Simulation summary

GGA-PBEsol predicts that Sr2FeAgO6 (R-3) has a volume of 12.0 Å³ per atom.
When unstrained ZnO (P63mc) is measured, the volume is 11.80 Å³/atom (diffraction). Tersoff (force field) gives wurtzite ZnO (P63mc) (+0.8% biaxial strain in the (10-10) plane) a volume of 11.9 Å³ per atom.
r²SCAN gives Cu2S2SiTe (Imm2) (under 8 GPa) a volume of 18.5 Å³ per atom.
HISS+SOC predicts that SnCd2Te3 (Ama2) has a volume of 28.9 Å³ per atom.